InP (indium monophosphide) [R-3m, #166]
functional: GW (G0W0@PBE)
calculated band gap: 0.93 eV
measured: InP (F-43m): band gap = 1.34 eV (298 K)

CuAu-ordered GaP<sub>0.5</sub>As<sub>0.5</sub>, ε<sub>biax</sub> = +0.5% in the (001) plane
functional: PET-OMAD-S (machine-learned potential)
strain energy E<sub>s</sub>: 0.362 meV atom⁻¹
mean biaxial stress (tension positive): 0.542 GPa

O<sub>6</sub>SnTi<sub>2</sub> [C2, #5]
functional: PBEsol
remark: doubtful
electron effective mass m*: 2.15 m_e

ScSi2NbO8 [I-4m2], +2.4% biaxial strain in the (001) plane
functional: PBE
strain perpendicular to the (001) plane: -1.379 %

Ga<sub>5</sub>Pb<sub>3</sub> [C222, #21]
functional: LDA
electronic density of states near the Fermi level (within about 0.2 eV): 0.408 states/eV per atom

chalcopyrite CGSe, uniaxial [001] strain of +1%, laterally clamped
functional: PBEsol+D3(BJ)
lowest Γ-point phonon frequency excluding acoustic modes (imaginary reported as negative): 58.03 cm^-1

TaWN2 [Imm2]
functional: PBEsol
volume per atom: 10.4 Å³/atom

AlAs<sub>2</sub>Ga<sub>2</sub>P [P3m1, #156]
functional: r2SCAN
volume per atom: 22.0 Å³/atom

IrPd<sub>3</sub> [P-6m2, #187]
functional: LDA
volume per atom: 14.1 Å³/atom

wurtzite indium monoarsenide [P6<sub>3</sub>mc, #186], pressurized to 3 GPa
functional: PBEsol
calculated band gap: 0.00 eV
measured: InAs (wurtzite, P63mc): band gap = 0.44 eV (nanostructure, 300 K, polarized photocurrent spectroscopy)

Al<sub>2</sub>Mo [I4<sub>1</sub>/amd, #141], pressurized to 4 GPa
functional: LDA
remark: doubtful: the average over energy may be far from the value at the Fermi level itself, and can even change the other way
electronic density of states near the Fermi level (within about 0.4 eV): 0.772 states/eV per atom

CaO<sub>9</sub>Sr<sub>2</sub>Ti<sub>3</sub> [Cmmm, #65], -2% [010] uniaxial strain
functional: LDA
calculated min. direct gap: 2.100 eV

AlPPt<sub>2</sub>Ti<sub>2</sub> [R3m, #160]
functional: LDA
formation energy: -0.93 eV atom⁻¹

S<sub>3</sub>SeSnW [P3m1, #156]
functional: rev-vdW-DF2
calculated band gap: 0.00 eV

SeF<sub>4</sub> (selenium(IV) fluoride) [P2<sub>1</sub>2<sub>1</sub>2<sub>1</sub>, #19]
functional: LDA
orientationally averaged effective hole mass (harmonic average): 1.472 m_e

HgMnTe<sub>2</sub> [P-4m2, #115]
functional: PBEsol
total magnetic moment per atom: 0.00 Bohr magnetons per atom